First-principles data

| compound | space group | method | lattice thermal conductivity along a at 300 K by the Boltzmann equation in r2SCAN [W/(m K)] | lattice thermal conductivity along b at 300 K by the Boltzmann equation in r2SCAN [W/(m K)] | lattice thermal conductivity along c at 300 K by the Boltzmann equation in r2SCAN [W/(m K)] | free path beyond which half of the heat is carried at 300 K by the Boltzmann equation in r2SCAN [nm] | mean lattice thermal conductivity with one isotope of each element at 300 K by the Boltzmann equation in r2SCAN [W/(m K)] | share of the heat-carrying phonons' scattering that is by four-phonon collisions at 300 K by the Boltzmann equation in r2SCAN [%] | experimental value |
|---|---|---|---|---|---|---|---|---|---|
| Sc2Si2O7 | P21/m | r2SCAN | 5.01 | 4.70 | 4.58 | 26.8 | 4.68 | 7.4 | Sc2Si2O7 (C2/m): thermal conductivity = 9.3 W/(m K) (polycrystal, 295 K, steady-state thermoreflectance) |
| Li3NbS4 | P-43m | r2SCAN | 2.21 | 2.21 | 2.21 | 30.2 | 2.22 | 35.9 | - |